DFT results

1. B4SbAs2P (P-42m, #111): PET-OMat-S (machine-learned potential) volume 14.4 Å³ per atom
2. Pd (Fm-3m, #225): r²SCAN volume 14.9 Å³ per atom; vs measured: volume = 14.71 Å³/atom (diffraction)